compound	space group	case	functional	volume [Å³/atom]	experiment
cubic gold arsenide Au$_3$As	Pm$\bar{3}$m, no. 221	-	PBEsol	28.6	-
Mg5CdPt4Au2	I4/mmm	at 15 GPa	r²SCAN	14.9	-
BaSiN2	I-42d	-	PBEsol	14.2	BaSiN2 (Cmce): volume = 15.09 Å³/atom (150 K, diffraction)
orthorhombic ordered W$_{1.5}$Mo$_{3.5}$Ta	Immm, no. 71	-	PET-OMAD-S (machine-learned potential)	15.7	-
orthorhombic ordered In$_{0.8}$Ga$_{0.2}$As	Imm2, no. 44	-	PET-OMat-S (machine-learned potential)	28.4	-
H4SnNCl3	R3	-	r2SCAN+rVV10	19.4	-
CeCo₂P₂	I4/mmm, no. 139	-	PBEsol	13.8	-
SrO2	Immm	at 5 GPa	r²SCAN	14.5	SrO2 (I4/mmm) at ambient pressure: volume = 13.76 Å³/atom (diffraction)
monoclinic NaGaSTe	Cc, no. 9	-	PBEsol	27.2	-
monoclinic ordered Mg$_{0.25}$Zn$_{0.75}$S$_{0.25}$Se$_{0.75}$	Cm, no. 8	-	PBEsol	22.4	-
tetragonal ordered Mg$_{0.2}$Cd$_{0.8}$Se	I$\bar{4}$m2, no. 119	-	LDA	26.8	-
cubic mercury telluride	F$\bar{4}$3m, no. 216	-3% biaxial strain parallel to (001)	PBEsol	33.8	unstrained HgTe (F-43m): volume = 33.50 Å³/atom (diffraction)
monoclinic Si$_5$C	Cm, no. 8	-	PBEsol	16.6	-
monoclinic intermetallic PtAu$_3$	C2/m, no. 12	+1.2% biaxial strain parallel to (001)	EAM (force field)	17.5	-
rhombohedral KB$_2$TaO$_6$	R$\bar{3}$, no. 148	-	SevenNet-l3i5 (machine-learned potential)	13.2	-
cubic cesium rubidium iridium chloride Cs$_2$RbIrCl$_6$	Fm$\bar{3}$m, no. 225	-	MACE-MPA-0 (machine-learned potential)	33.4	-
orthorhombic intermetallic Mo$_4$RhPt$_3$	Amm2, no. 38	-	HSE03+SOC	14.7	-
orthorhombic calcium selenide CaSe$_3$	Cmcm, no. 63	-	HSE06	27.4	-
rhombohedral calcium mercury oxide Ca$_2$HgO$_3$	R$\bar{3}$m, no. 166	-	WC	15.6	-
rhombohedral calcium cadmium zinc selenide CaCd$_2$ZnSe$_4$	R3m, no. 160	P = 4 GPa	rev-vdW-DF2	26.8	-
Zr2NiP	Amm2	-	AM05	16.2	-
orthorhombic lanthanum gold zinc germanide LaAuZn$_2$Ge	Fmm2, no. 42	-	r²SCAN	20.2	-
orthorhombic titanium manganese tin oxide TiMnSn$_2$O$_8$	Immm, no. 71	-	r²SCAN	11.0	-
C2Si3	R3m	-	PBEsol	11.7	-
L12 Pt$_3$In	-	uniaxial strain ε = +0.75% along [111]	SCAN+rVV10	15.6	unstrained Pt3In (Pm-3m): volume = 15.86 Å³/atom (diffraction)
BeZn₃SeTeS₂	Pmm2	-	LDA	19.8	-
Ta2NbC2Si	I4mm	-	PET-MAD-S 1.6 (machine-learned potential)	13.9	-
monoclinic Zn$_2$SnTe$_2$Se$_2$	P2, no. 3	-	OFR2	28.0	-
Al4InNPAs3	Cm	-	PBEsol	20.4	-
chalcopyrite silver gallium sulfide	-	-	LDA	20.3	volume = 21.15 Å³/atom (diffraction)
trigonal Re$_3$Se$_4$Te$_2$	P$\bar{3}$m1, no. 164	-	rVV10	23.3	-
tetragonal Ga$_4$NAs$_2$Sb	I$\bar{4}$2m, no. 121	P = 1 GPa	B1WC	19.7	-